Calculated properties

crystal & symmetry & case & theory & result & expt. \\
\hline
Sn$_{2}$Si$_{3}$Ge$_{5}$ & Imm2 & - & GFN1-xTB (tight binding) & volume 25 Å³/atom & - \\
hexagonal BiNa$_{3}$ & P6$_{3}$/mmc & (10-10) face, 4.7 Å film & DFT-PBEsol & calculated smallest direct gap 0.229 eV & BiNa3 (bilayer (two triple layers), (001) oriented, P63/mmc): band gap 0.41 eV (few layers, film, 2 layers, 5 K, scanning tunnelling spectroscopy) \\